Calculated properties

- Y3Co7Ir2 (R-3m): SevenNet-0 (machine-learned potential) (remark: without LO-TO splitting) highest zone-center phonon 234 cm-1
- Cd2HgZnS4 (Pm, No. 6): MACE-MPA-0 (machine-learned potential) (remark: without LO-TO splitting) highest zone-center phonon 285 cm-1
- Ca2Co2SiN (Immm, No. 71): MACE-MPA-0 (machine-learned potential) (remark: without LO-TO splitting) highest zone-center phonon 699 cm-1
- Zr2TiRh3 (Immm, No. 71): PET-OMat-S (machine-learned potential) (remark: without LO-TO splitting) highest zone-center phonon 256 cm-1
- TlNbF8 (Amm2, No. 38), lattice fixed to that of ScNbF8: PBEsol (remark: without LO-TO splitting) highest zone-center phonon 678 cm-1
- Se (P3121, No. 152): PBEsol (remark: without LO-TO splitting) highest zone-center phonon 201 cm-1 [measured: highest zone-centre phonon 237 cm⁻¹ (trigonal, A1 mode, Raman scattering)]
- Li4HF3 (Pm-3m): PBEsol (remark: without LO-TO splitting) highest zone-center phonon 945 cm-1
- Pb4SSe2Te (P-4m2, No. 115): MACE-MPA-0+D3(BJ) (machine-learned potential) (remark: doubtful: it relaxed to a cell whose proportions differ from the given one's by over 8%; without LO-TO splitting) highest zone-center phonon 219 cm-1
- C4H4N6S2 (C2/c, No. 15), at p = 2 GPa: r²SCAN+D3(BJ) (remark: without LO-TO splitting) highest zone-center phonon 3265 cm-1
- In2CoNiSb2 (R3m): MACE-MPA-0 (machine-learned potential) (remark: without LO-TO splitting) highest zone-center phonon 172 cm-1
- NbWMo2Rh2 (Imm2, No. 44): SevenNet-l3i5 (machine-learned potential) (remark: without LO-TO splitting) highest zone-center phonon 338 cm-1
- Nb4CrB6 (Cmmm, No. 65): PET-OMat-S (machine-learned potential) (remark: without LO-TO splitting) highest zone-center phonon 936 cm-1
- TiNb2Mn3 (P4/mmm): PET-OMat-S (machine-learned potential) (remark: without LO-TO splitting) highest zone-center phonon 315 cm-1
- CsCl-type NiAl: PET-OMat-S (machine-learned potential) (remark: without LO-TO splitting) highest zone-center phonon 293 cm-1
- Zr2MnIr2RhAl2 (P-4m2): HSE06 (remark: without LO-TO splitting) highest zone-center phonon 371 cm-1
- Mn2NiAl3 (P4/mmm, No. 123): PBEsol (remark: without LO-TO splitting) highest zone-center phonon 345 cm-1
- Cs2UO2Cl4 (C2/m), +0.75% biaxial strain in the (001) plane: PBEsol (remark: without LO-TO splitting) highest zone-center phonon 885 cm-1 [measured: unstrained Cs2UO2Cl4 (C2/m): highest zone-centre phonon 922 cm⁻¹ (infrared spectroscopy)]
- Sr2Au4AgSn3 (P-4m2, No. 115): PBEsol (remark: without LO-TO splitting) highest zone-center phonon 180 cm-1
- Pt3AgGa2 (P4/mmm, No. 123): PET-OMAD-S (machine-learned potential) (remark: without LO-TO splitting) highest zone-center phonon 218 cm-1
- GdCoGe3 (Cmmm, No. 65): PBEsol (remark: without LO-TO splitting) highest zone-center phonon 313 cm-1
- Zn6SnSiNF (F-43m): PBEsol (remark: without LO-TO splitting) highest zone-center phonon 369 cm-1
- ZrCr2AlC2 (P63/mmc, No. 194): PBEsol (remark: without LO-TO splitting) highest zone-center phonon 613 cm-1
- Mg4Au3Ge (R-3m, No. 166): PET-MAD-S 1.6 (machine-learned potential) (remark: without LO-TO splitting) highest zone-center phonon 245 cm-1
- Ti3Ru4Ir2Al3 (P-3m1, No. 164): MACE-MPA-0 (machine-learned potential) (remark: without LO-TO splitting) highest zone-center phonon 325 cm-1